| crystal | space group | case | experiment | functional | remark | result |
|---|---|---|---|---|---|---|
| Y₂ZnSb | #38 | - | - | DFT (PBEsol) | - | enthalpy of formation -0.77 eV/atom |
| HfS₃ (hafnium trisulfide) | #11 | +1.5% [010] uniaxial strain | - | HSE06+D3 | - | cell volume per atom 20.7 Å³/atom |
| LaAg₄In | #216 | - | - | hybrid DFT (HSE06) | - | theoretical VBM–CBM gap 0.25 eV |
| RbRhS2 | R-3m | - | - | DFT (r2SCAN) | - | theoretical VBM–CBM gap 1.27 eV |
| Cd₅S₂Se₃ | #160 | +0.5% (0001) biaxial strain | - | PET-OMat-S (machine-learned potential) | - | energy difference ΔE with respect to the unstrained lattice 0.400 meV per atom; mean in-plane normal stress in the tension-positive convention 0.432 GPa |
| Cs₂Ag₂HfSeS₃ | #1 | - | - | MACE-MPA-0 (machine-learned potential) | - | cell volume per atom 31.3 Å³/atom |
| BaAlGaO4 | Cc | - | - | DFT (r2SCAN) | - | mean nearest-neighbour (NN) distance of aluminum for a coordination number of 4 1.755 Å; mean nearest-neighbour (NN) distance of gallium for a coordination number of 4 1.835 Å |
| Cs₂AgBiBr₆ (cesium silver bismuth bromide) | #225 | - | highest zone-centre phonon 177 cm⁻¹ (by Raman spectroscopy, on a single crystal) | DFT (PBEsol) | without LO-TO splitting | ω_max(Γ) 175 1/cm |
| Ag2CuZn | C2/m | - | - | DFT (r2SCAN) | - | electronic DOS in a window of about ±0.2 eV centered on the Fermi energy 0.249 states/eV per atom; average band velocity magnitude at E_F 11.84 10⁵ m/s |
| Ti₃Sn | #221 | - | - | WC | - | cell volume per atom 17.4 Å³/atom |
| Mg₂Si₂P₃Sb | #5 | lattice parameters set to Mg₂Si₂P₃As values | - | DFT (r2SCAN) | - | lowest zone-center optical phonon frequency (negative if imaginary) 89.70 1/cm |
| TaMoSi2C4 | P3m1 | at 4 GPa | - | r²SCAN+SOC | - | cell volume per atom 11.8 Å³/atom |